DFT results

tetragonal PtIrNa<sub>8</sub>O<sub>8</sub> (P4/m) / PET-OMAD-S (machine-learned potential) / average volume per atom: 13.2 Å³ per atom
Hf2ZrNbO8 (Cmmm) / MACE-MPA-0 (machine-learned potential) / average volume per atom: 12.8 Å³ per atom
ScI2 (Fm-3m) / GGA-PBEsol / average volume per atom: 31.5 Å³ per atom
monoclinic WTa<sub>3</sub>C<sub>4</sub> (C2/m), C2/m order with 46% unlike pairs / r²SCAN / average volume per atom: 11.0 Å³ per atom
TiSi2O6 (C222) / rigid-ion Morse (force field) / average volume per atom: 15.5 Å³ per atom
hexagonal Ge<sub>3</sub>Sb<sub>4</sub> (P6<sub>3</sub>/m) / GGA-PBE / average volume per atom: 34.5 Å³ per atom
orthorhombic Mg<sub>3</sub>SeTe<sub>2</sub> (C222) / r²SCAN / average volume per atom: 27.6 Å³ per atom
tetragonal Co<sub>2</sub>IrTi (P4/mmm), +0.5% biaxial strain in the (110) plane / MACE-MPA-0 (machine-learned potential) / average volume per atom: 12.8 Å³ per atom
BeZn3S3Se (R3m) / GGA-PBEsol / average volume per atom: 18.7 Å³ per atom
trigonal Sn<sub>2</sub>GeGa<sub>5</sub> (P3m1) / r²SCAN / average volume per atom: 24.0 Å³ per atom
cubic V<sub>2</sub>Nd<sub>2</sub>O<sub>7</sub> (Fd-3m), +3% biaxial strain in the (001) plane / PET-OMat-S (machine-learned potential) / average volume per atom: 13.0 Å³ per atom
monoclinic ordered Hf<sub>0.375</sub>Zr<sub>0.625</sub>Si (Pm) / PET-MAD-S 1.6 (machine-learned potential) / average volume per atom: 17.4 Å³ per atom
rhombohedral GeSn<sub>2</sub>C<sub>2</sub> (R3m) / vdW-DF / average volume per atom: 19.3 Å³ per atom
orthorhombic Sn<sub>8</sub>CuAu (C222), +0.5% biaxial strain in the (001) plane / optB88-vdW / average volume per atom: 25.7 Å³ per atom
hexagonal AlNa<sub>2</sub>BC<sub>2</sub> (P-6m2), at 6 GPa / GGA-PBEsol / average volume per atom: 11.6 Å³ per atom
Bi4AsTe4Cl (C2/m), -1% biaxial strain in the (100) plane / PET-MAD-S 1.6+D3(BJ) (machine-learned potential) / average volume per atom: 32.3 Å³ per atom
monoclinic SnGe<sub>2</sub> (C2/m), +1% biaxial strain in the (001) plane / MACE-MPA-0 (machine-learned potential) / average volume per atom: 27.3 Å³ per atom
rhombohedral ordered Sn<sub>0.25</sub>Si<sub>0.75</sub> (R3m) / GGA-PBE / average volume per atom: 24.0 Å³ per atom
tetragonal YInCs<sub>2</sub>BrCl<sub>5</sub> (I4mm) / PET-OMat-S (machine-learned potential) / average volume per atom: 38.7 Å³ per atom
orthorhombic GeSi<sub>2</sub>O<sub>6</sub> (C222), +1.6% biaxial strain in the (010) plane / PET-OMAD-S (machine-learned potential) / average volume per atom: 14.8 Å³ per atom
orthorhombic MoCrN<sub>2</sub> (Pmm2) / GGA-PBEsol / average volume per atom: 8.9 Å³ per atom
GeSnO2 (P4mm) / DFT-LDA / average volume per atom: 15.1 Å³ per atom
WO3 (Pm-3m), -1% uniaxial strain along [001] / GGA-PBEsol / average volume per atom: 13.7 Å³ per atom; vs expt.: unstrained WO3 (P21/c): volume 13.22 Å³/atom (diffraction)
LaAs (F-43m), at 1 GPa / GGA-PBEsol / average volume per atom: 37.2 Å³ per atom; vs expt.: LaAs (Fm-3m) at ambient pressure: volume 29.09 Å³/atom (diffraction)